Computed values

crystal & space group & system & method & remark & highest Γ-point phonon frequency [cm⁻¹] & observed \\
\hline
Hg3S2Se & #156 & - & LDA & without LO-TO splitting & 281 & - \\
Au4NCl & #119 & - & PET-OMAD-S (machine-learned potential) & without LO-TO splitting & 471 & - \\
AlSb & #216 & -3.6% (001) biaxial strain & LDA & without LO-TO splitting & 334 & unstrained AlSb (F-43m): highest zone-centre phonon = 319 cm⁻¹ (infrared reststrahlen reflectivity) \\
chalcopyrite CuInSe2 & I-42d & - & revPBE+D3 & without LO-TO splitting & 225 & highest zone-centre phonon = 212 cm⁻¹ (unpolarised far-infrared reflectivity) \\
ordered CoGe0.25Si0.75 & #146 & - & LDA & without LO-TO splitting & 434 & - \\
Ag3PS3 & #161 & - & PET-OMat-S (machine-learned potential) & without LO-TO splitting & 416 & - \\
2H-Ge & - & - & PBEsol & doubtful: the k-mesh, or the interpolation on it, may be too coarse; without LO-TO splitting & 293 & highest zone-centre phonon = 299 cm⁻¹ (4-layer polytype, powder, Raman) \\
ordered Ge0.75Si0.25 & #156 & - & LDA & without LO-TO splitting & 402 & - \\
SnGe6SeTe6 & #8 & - & PET-OMat-S (machine-learned potential) & without LO-TO splitting & 179 & - \\
Hf2CrN3 & P-3m1 & - & SevenNet-l3i5 (machine-learned potential) & without LO-TO splitting & 648 & - \\
NaSb & #227 & - & PBEsol & without LO-TO splitting & 169 & - \\
HgMn2Si & #123 & - & PBE & without LO-TO splitting & 340 & - \\
AgCuO & Cmme & - & PBEsol & without LO-TO splitting & 677 & - \\
HfLu & P-6m2 & on the lattice of HfZr & PBE & without LO-TO splitting & 127 & - \\
GaS & - & 2D slab, uniaxially strained in-plane by -0.8%, normal to a shortest lattice vector & revPBE+D3(BJ) & without LO-TO splitting & 373 & - \\
TiMg2SiO6 & #146 & uniaxial strain ε = +3% along [0001] & rigid-ion Morse (force field) & without LO-TO splitting & 835 & - \\
ordered Ge0.875Si0.125 & #156 & -2.25% [11-20] uniaxial strain, lateral dimensions fixed & PET-OMAD-S (machine-learned potential) & without LO-TO splitting & 392 & - \\
Ni2LaGe2 & #139 & uniaxial strain ε = +0.5% along [001] & PET-OMat-S (machine-learned potential) & without LO-TO splitting & 233 & - \\
ordered HgSe0.5Te0.5 & #115 & in the unit cell of Cd2SeTe & MACE-MPA-0+D3(BJ) (machine-learned potential) & without LO-TO splitting & 145 & - \\
ReTa & #65 & - & PBE & without LO-TO splitting & 200 & - \\
TaSbO5 & I4mm & - & PBE & without LO-TO splitting & 944 & - \\
ordered Ta0.5Nb0.5Ru & #123 & - & PBEsol & without LO-TO splitting & 205 & - \\
TeO3 & #167 & P = 5 GPa & PET-MAD-S 1.6 (machine-learned potential) & without LO-TO splitting & 858 & - \\
Bi2Se2Te & - & 2D slab, biaxially strained in plane by -1% & LDA & without LO-TO splitting & 180 & - \\
NbSe2 & - & 2D slab, in the unit cell of NbS2 & PBE & without LO-TO splitting & 307 & - \\
alpha-NaAlO2 & R-3m & - & r2SCAN & without LO-TO splitting & 682 & - \\
2H-SiC & #186 & from an initial WZ structure & PBEsol & without LO-TO splitting & 826 & SiC (3-layer polytype, F-43m): highest zone-centre phonon = 795 cm⁻¹ (Raman) \\
orthorhombic SiS2 & - & +0.8% (001) biaxial strain & PBE+D3(BJ) & without LO-TO splitting & 612 & unstrained SiS2 (bulk chain structure of edge-sharing tetrahedra, Ibam): highest zone-centre phonon = 630 cm⁻¹ (Raman) \\
ordered Ta0.25Nb0.75P & #5 & - & MACE-MPA-0 (machine-learned potential) & without LO-TO splitting & 293 & - \\
In2GaAlSb4 & R3m & - & PBEsol & without LO-TO splitting & 310 & - \\
ordered Hg0.5Zn0.5S0.5Se0.5 & #156 & - & Stillinger-Weber (force field) & without LO-TO splitting & 423 & - \\
ordered In0.625Ga0.375Te0.375Se0.625 & #8 & - & SevenNet-l3i5+D3(BJ) (machine-learned potential) & without LO-TO splitting & 257 & - \\